TiVGe4 [F222] by PET-MAD-S 1.6 (machine-learned potential) -> average volume per atom 15.0 Å^3/atom
fluorite-type PtGa2 [Fm-3m, No. 225] by PW91 -> average volume per atom 18.2 Å^3/atom; vs experimental value: volume = 17.21 Å³/atom (diffraction)